DFT results

r2SCAN meta-GGA run on Zr3TaC2 in P-3m1 finished: a-axis lattice constant = 6.533 Å, c-axis lattice parameter = 5.306 Å, mass density = 8.105 g/cm3, avg. NN distance rNN = 2.252 Å
HSE06 hybrid DFT run on NaSrRhF6 in P312, (0001) in-plane biaxial strain of +1.6% finished: a-axis lattice constant = 5.634 Å, c-axis lattice parameter = 5.051 Å, mass density = 3.916 g/cm3, avg. NN distance rNN = 2.070 Å, shortest bond length from Rh to its first coordination sphere = 1.984 Å, longest Rh bond length in the first coordination shell = 1.984 Å
DFT (PBEsol) run on BaAg2MnS4 in I222 finished: a-axis lattice constant = 6.086 Å, b = 7.119 Å, c-axis lattice parameter = 7.955 Å, mass density = 5.167 g/cm3, avg. NN distance rNN = 2.380 Å
r2SCAN meta-GGA run on Sc2ZrTaN4 in P2/m, ε_[001] = +0.75%, uniaxial finished: a-axis lattice constant = 5.477 Å, b = 3.157 Å, c-axis lattice parameter = 5.564 Å, mass density = 7.648 g/cm3, avg. NN distance rNN = 2.231 Å, shortest bond length from N to its first coordination sphere = 2.217 Å
r2SCAN meta-GGA run on Zn4TeSSe2 in Cm, -1.2% uniaxial strain along [010] finished: a-axis lattice constant = 13.27 Å, b = 7.969 Å, c-axis lattice parameter = 9.645 Å, mass density = 5.190 g/cm3, avg. NN distance rNN = 2.411 Å, shortest bond length from Se to its first coordination sphere = 2.423 Å
r2SCAN meta-GGA run on Ta5WTi4 in P4/mmm, at 3 GPa finished: a-axis lattice constant = 3.222 Å, c-axis lattice parameter = 16.37 Å, mass density = 12.51 g/cm3, avg. NN distance rNN = 2.791 Å, mean distance d_avg of the 8 nearest atoms from the Ti site = 2.816 Å
r2SCAN meta-GGA run on NbMo6 in R-3m, (0001) in-plane biaxial strain of +2.4% finished: a-axis lattice constant = 4.594 Å, c-axis lattice parameter = 18.82 Å, mass density = 9.683 g/cm3, avg. NN distance rNN = 2.664 Å, shortest bond length from Nb to its first coordination sphere = 2.712 Å, longest Nb bond length in the first coordination shell = 2.807 Å
r2SCAN+D3(BJ) run on TiTeSe2 in Pm, +2.4% uniaxial strain along [100] finished: a-axis lattice constant = 5.626 Å, b = 3.560 Å, c-axis lattice parameter = 9.510 Å, mass density = 5.888 g/cm3, avg. NN distance rNN = 2.572 Å, shortest bond length from Ti to its first coordination sphere = 2.589 Å
r2SCAN meta-GGA run on CuS2O7 in P-1, pressurized to 9 GPa finished: a-axis lattice constant = 4.538 Å, b = 6.427 Å, c-axis lattice parameter = 8.075 Å, mass density = 3.527 g/cm3, avg. NN distance rNN = 1.496 Å, shortest bond length from O to its first coordination sphere = 1.416 Å
r2SCAN meta-GGA run on alpha-Bi2O3 in P21/c, +3% biaxial strain in the (001) plane finished: a-axis lattice constant = 6.057 Å, b = 8.426 Å, c-axis lattice parameter = 7.459 Å, mass density = 8.894 g/cm3, avg. NN distance rNN = 2.154 Å, shortest bond length from Bi to its first coordination sphere = 2.124 Å [experiment: Bi2O3 (alpha, monoclinic, P21/c): a = 5.849, b = 8.164, c = 7.504 Å (300 K, synchrotron powder XRD, on the paper's own axes); unstrained Bi2O3 (α, P21/c): density 9.2 g/cm³ (directly measured density)]
DFT (PBEsol) run on Cu2InGaSe2Te2 in C2 finished: a-axis lattice constant = 8.314 Å, b = 11.76 Å, c-axis lattice parameter = 5.878 Å, mass density = 5.909 g/cm3, avg. NN distance rNN = 2.479 Å, β (conventional cell) = 134.9 degrees
r2SCAN+D3(BJ) run on Hf2Zr2Se7Te in Cm finished: a-axis lattice constant = 26.04 Å, b = 3.791 Å, c-axis lattice parameter = 6.571 Å, mass density = 6.453 g/cm3, avg. NN distance rNN = 2.687 Å, β (conventional cell) = 104.6 degrees